{"formula": "NbTiC", "sg": "P3m1, No. 156", "xc": "PBEsol", "remark": "doubtful: the cell is unstable against strain in DFT", "elastic constant C11 [GPa]": 399.9, "elastic constant C12 [GPa]": 99.30, "elastic constant C13 [GPa]": 85.29, "elastic constant C33 [GPa]": 341.8, "elastic constant C44 [GPa]": -37.10}
{"formula": "Zn2SSe", "sg": "P-4m2", "case": "neutral Se vacancy, under +3% of biaxial strain in the (001) plane, 32-atom cell", "xc": "optB86b-vdW", "calculated max. energy gap near EF [eV]": 1.584, "calculated HOMO-LUMO gap [eV]": 1.584}
{"formula": "ordered In0.2Al0.8N", "sg": "R-3m, No. 166", "xc": "r²SCAN", "lattice parameter along the a axis [Å]": 2.941, "c [Å]": 36.41}
{"formula": "W2Mo", "sg": "Cmme", "case": "(110) surface, 5.1 Å film", "xc": "PBE", "WF [eV]": 4.26}
{"formula": "ordered K0.25Na0.75In0.5Al0.5", "sg": "P-4m2, No. 115", "case": "Pb dopant on an In site (site 2 of 2), substituted fraction x = 1/8", "xc": "PBE+D3", "ΔE_sub [eV]": 0.17}
{"formula": "Co2FeMoP2", "sg": "P-62m, No. 189", "case": "neutral N interstitial, supercell size: 36 atoms", "xc": "PBE", "density of states within about 0.4 eV of the Fermi energy [states/eV per atom]": 0.775, "spin polarisation of the electronic states near the Fermi level [%]": -20.26, "total magnetic moment per cell [μB]": 13.4, "largest on-site spin moment [μB]": 1.784}
{"formula": "NiCoFe", "sg": "P2/m, No. 10", "case": "(001) facet, film 18.4 angstroms in thickness", "xc": "PBE", "magnetic moment [Bohr magnetons per atom]": 1.67}
{"formula": "silver pertechnetate", "sg": "I4_1/a, No. 88", "measured": "volume = 13.84 Å³/atom (100 K, diffraction)", "xc": "SevenNet-l3i5 (machine-learned potential)", "mean atomic volume [Å³ per atom]": 14.5}
{"formula": "ordered In0.5Ga0.5P", "sg": "R-3m, No. 166", "case": "(11-20) facet, film 7.5 angstroms in thickness", "xc": "r²SCAN", "density of states within about 0.2 eV of the Fermi energy [states/eV per atom]": 0.204}
{"formula": "ZrCo2Si2", "sg": "I4/mmm, No. 139", "case": "(100) facet, film 5.6 angstroms in thickness", "xc": "PET-OMat-S (machine-learned potential)", "surface energy γ [J m⁻²]": 2.41}
{"formula": "Mn2NiAg", "sg": "P4/mmm", "xc": "PW91", "density of states within about 0.2 eV of the Fermi energy [states/eV per atom]": 0.609, "⟨vF⟩ [10⁵ m/s]": 3.827, "spin polarisation of the electronic states near the Fermi level [%]": -50.06, "largest on-site spin moment [μB]": 3.887}
{"formula": "Al3Mg", "sg": "Cmmm, No. 65", "case": "Zn dopant on a Mg site, substituted fraction x = 1/8", "xc": "PBEsol", "lattice parameter along the a axis [Å]": 5.817, "cell length b [Å]": 8.136, "c [Å]": 2.923, "mean dopant–neighbour distance over the 12 closest atoms [Å]": 2.863, "per-atom volume change ΔV/V0 [%]": -1.216}
{"formula": "SnPt", "case": "slab model of the (10-10) surface, about 7 Å thick, with germanium in place of the outermost tin", "xc": "optB88-vdW", "WF [eV]": 4.68}
{"formula": "CuAu-ordered In0.5Ga0.5Sb", "sg": "P-4m2, No. 115", "xc": "PET-OMAD-S (machine-learned potential)", "bulk modulus B0 [GPa]": 43}
{"formula": "ordered InP0.25As0.5Sb0.25", "sg": "Pmm2, No. 25", "xc": "revTPSS", "mean atomic volume [Å³ per atom]": 29.4}
{"formula": "ordered Cs0.5Rb1.5LiInCl6", "sg": "R3m, No. 160", "xc": "PBEsol+D3(BJ)", "calculated electronic band gap [eV]": 3.27}
{"formula": "ZrTa2C3", "sg": "P-3m1", "case": "(10-10) surface, 11.0 Å film", "xc": "PET-OMAD-S (machine-learned potential)", "surface energy γ [J m⁻²]": 4.02}
{"formula": "B1 sodium hydride", "case": "(001) facet, film 16.8 angstroms in thickness", "xc": "PBE", "EA [eV]": 0.93}
{"formula": "AlB2-type VB2", "sg": "P6/mmm", "measured": "a = 3, c = 3.06 Å (C32)", "xc": "PBEsol", "lattice parameter along the a axis [Å]": 2.981, "c [Å]": 2.988}
{"formula": "PtNiTe4", "sg": "C2/m, No. 12", "xc": "PBE+D3(BJ)", "crystallographic density Dx [g cm⁻³]": 9.187, "average nearest-neighbour interatomic distance [Å]": 2.605, "lattice parameter along the a axis [Å]": 12.28, "cell length b [Å]": 3.954, "c [Å]": 6.844, "lattice parameter β (conventional cell) [°]": 123.8}
{"formula": "D022 vanadium trialuminide", "xc": "AM05", "density of states within about 0.4 eV of the Fermi energy [states/eV per atom]": 0.305}
{"formula": "InGa2P2As", "case": "(100) film, about 8 Å thick (on the ordered crystal's own axes), with Sb for the outermost As", "xc": "PBE", "average nearest-neighbour interatomic distance [Å]": 2.425, "out-of-plane distance between the outermost atoms [Å]": 7.421, "first-neighbor distance from a substitutional site to the film's host atoms [Å]": 2.647}
{"formula": "SnCuO2", "sg": "P4mm, No. 99", "case": "two-dimensional (2D) nanosheet, 1-layer-thick film", "xc": "r²SCAN+D3(BJ)", "cleavage energy Ecl [J m⁻²]": 0.31}
{"formula": "Mo5W2", "sg": "C2/m, No. 12", "case": "(001) facet, film 5.2 angstroms in thickness", "xc": "PBEsol", "density of states within about 0.2 eV of the Fermi energy [states/eV per atom]": 1.141}
{"formula": "ordered In0.5Al0.5N", "sg": "I-42d, No. 122", "case": "(110) facet, film 6.6 angstroms in thickness", "measured": "In0.5Al0.5N (alloy, wurtzite, P63mc): optical gap = 2.56 eV (film, sputtered on sapphire, degenerate n-type 10^20-10^21 cm-3, Burstein-Moss shifted)", "xc": "rev-vdW-DF2", "calculated lowest direct bandgap [eV]": 1.308}
{"formula": "NiCoSi4", "sg": "P4/nmm, No. 129", "case": "(100) facet, film 3.8 angstroms in thickness", "xc": "PET-OMat-S (machine-learned potential)", "surface energy γ [J m⁻²]": 1.42}
{"formula": "MoW2Ta", "sg": "C2/c, No. 15", "case": "(001) facet, film 4.5 angstroms in thickness", "xc": "WC", "remark": "doubtful: it includes the strain energy of another functional's geometry", "surface energy γ [J m⁻²]": 3.34}
{"formula": "RuNiSi2", "sg": "P21", "case": "(001) surface, 13.7 Å film", "xc": "SevenNet-l3i5 (machine-learned potential)", "surface energy γ [J m⁻²]": 1.50}
{"formula": "MoTiN2", "sg": "P-6m2, No. 187", "case": "(11-20) facet, film 7.1 angstroms in thickness", "xc": "PBEsol", "WF [eV]": 4.08}
{"formula": "Ga2BAs3", "sg": "P3m1", "case": "neutral B interstitial, 24-atom cell, from the pure elements", "xc": "rev-vdW-DF2", "remark": "doubtful: it includes the strain energy of another functional's geometry", "E_f [eV]": 2.28}
{"formula": "NbK3O8", "sg": "I-42m, No. 121", "case": "neutral O-site vacancy (3-fold site), 24-site supercell, all Δμ = 0 relative to the elemental phases", "xc": "r²SCAN+D3(BJ)", "E_f [eV]": -0.06}
{"formula": "ordered Cs0.5Rb0.5CdF3", "sg": "Fm-3m, No. 225", "xc": "rSCAN", "calculated electronic band gap [eV]": 3.80}